When Nd2Mg (space group Cmcm, no. 63) is calculated with r2SCAN+rVV10, the average volume per atom is 31.3 Å^3/atom. When cubic PbTiO3 (space group Pm-3m) is calculated with the Bethe-Salpeter equation (on r2SCAN's bands), the Eb^BSE (lowest singlet exciton) is 0.081 eV, the E(S1) − E(T1) is 0.700 meV and the energy of the first non-dark singlet exciton relative to the lowest singlet is 81 meV. We ran r2SCAN on CrNb3S6 (space group P6322, no. 182) and found that its magnetic moment is 0.30 Bohr magnetons per atom. When it is measured, the saturation moment per atom is 0.29 μB (sqrt3 x sqrt3 Cr-intercalated 2H-NbS2, 4.2 K, M(H) magnetometry). When CaTb2S4 (space group I-42d, no. 122) is calculated with HSE06 (remark: 4f levels left out), the theoretical band gap Eg is 3.06 eV. We ran Boltzmann equation in r2SCAN on CuScS2 (space group P3m1, no. 156) and found that its fractional contribution of intermode tunnelling to κph at T = 300 K from the phonon Boltzmann equation in r2SCAN is 3.57 %, its κL anisotropy (max/min) at 300 K from the r²SCAN phonon BTE is 1.34, its r2SCAN BTE phonon thermal conductivity κph in the direction of poorest heat conduction at 300 K is 3.60 W/(m·K), its ⟨Γ/ω⟩ (phonon BTE, r2SCAN, 300 K) is 3.28 % and its average κL (r2SCAN, 300 K) is 4.4 W/(m·K). When ZrTiInN (space group P-3m1, no. 164) (temperature: 300, mass of: In, mass: 300.0) is calculated with Boltzmann equation in the hybrid HSE06, with In's mass set to 300 (remark: without scattering by electrons; metallic, and in good metals electrons carry most of the heat; the lattice part leaves out scattering by electrons, so may be too high), the κph,b (300 K, HSE06 BTE, modified mass for one atomic species) is 17.35 W/(m·K) and the c-axis lattice thermal conductivity κl at T = 300 K from Boltzmann transport with the HSE06 hybrid functional and a modified mass for one element is 8.26 W/(m·K). When RbAgHfSe3 (space group P21/m, no. 11) is calculated with r2SCAN+rVV10, the theoretical band gap Eg is 0.89 eV. We ran strained cells' stresses (r2SCAN) on Na2ZnSiO4 (space group Pc) and found that its longitudinal modulus used as AMSET input is 132 GPa. When FeCo5Al4 (space group P4/mmm, no. 123) is calculated with Meep, on r2SCAN, the wire grid polarizer contrast ratio at 365 nm is 22.6 dB and the wire-grid transmittance T at λ = 365 nm is 65 %. When a (210)-oriented rocksalt tin arsenide surface is calculated with r2SCAN, the specific surface energy is 0.51 J m-2. When SrCaSi4 (space group P-3m1) is calculated with r2SCAN, the current spin polarisation (positive for majority spin) is 0.00 %, the ħω_p (minimum over directions) is 2.33 eV, the largest principal plasma frequency is 3.14 eV, the ρλ product is 41.1 10⁻¹⁶ Ω m², the resistivity times electron mean free path along the axis where the product is smallest is 34.7 10⁻¹⁶ Ω m² and the worst-axis ρλ product is 65.0 10⁻¹⁶ Ω m². When Y2ScN3 (space group P-3m1) is calculated with r2SCAN, the crystal density is 5.40 g/cm^3, the signed distance to the hull of all other phases (positive above) is 52 meV atom⁻¹ and the cohesive energy per atom is 6.42 eV atom⁻¹. We ran HSE06 on Pr4O4(PO4)Cl (space group Pmn21, no. 31) (remark: 4f levels left out) and found that its theoretical lowest direct bandgap is 6.17 eV. We ran strained cells' stresses (r2SCAN+rVV10) on PbSb2Te4 (space group R-3m) and found that its longitudinal modulus used as AMSET input is 62 GPa. We ran r2SCAN on Ba4Bi3O11 (space group Amm2, no. 38) and found that its absolute reflectance anisotropy between polarizations at 633 nm is 10 points, its mean interband contribution to Im ε between 800 and 2500 nm is 1.0, its mean absorption cross section per unit volume of a small sphere in water at wavelengths from 700 to 1350 nm is 3.8 μm² per μm³ and its mean absorption cross section per unit volume of a small sphere in water at wavelengths from 400 to 700 nm is 8.9 μm² per μm³. When a (107)-oriented Ta5W2 surface (space group I4/mmm, no. 139) is calculated with r2SCAN, the electron work function is 4.87 eV. When a (11-20)-oriented TlMn2Cl6 surface (space group P-31m, no. 162) is calculated with r2SCAN+U+rVV10, the specific surface energy is 0.35 J m-2. We ran r2SCAN on Cu2ZrIn (space group Fm-3m) and found that its crystal density is 8.50 g/cm^3, its signed distance to the hull of all other phases (positive above) is -27 meV atom⁻¹, its cohesive energy per atom is 4.25 eV atom⁻¹ and its DOS at EF is 0.32 per eV per atom. When half-Heusler MgAuSn is calculated with the bands' velocities (r2SCAN, with PBEsol's spin-orbit correction), the r2SCAN plasma energy including any spin-orbit correction is 6.42 eV. When a (10-1)-oriented Zr2Te3 surface (space group C2/m, no. 12) is calculated with r2SCAN, the specific surface energy is 0.38 J m-2. We ran HSE06 on holmium orthophosphate (space group I41/amd, no. 141) (remark: 4f levels left out) and found that its theoretical band gap Eg is 8.11 eV. We ran Boltzmann equation in r2SCAN+U on vanadium(III) sulphate (space group P21/c, no. 14) (remark: without scattering by spins) and found that its κ_lat anisotropy (most conductive over least conductive direction) at T = 300 K calculated with r2SCAN+U is 1.23. We ran an independent-particle absorption spectrum (r2SCAN, shifted to HSE06's gap) on YInN2 (space group Pna21, no. 33) and found that its theoretical optical absorption edge minus bandgap is 0.21 eV, its birefringence Δn at 589 nm is 0.039 and its real refractive index (589 nm) is 2.53. We ran r2SCAN on Bi2Si3O9 (space group P63/m, no. 176) and found that its ε(0) is 9.8.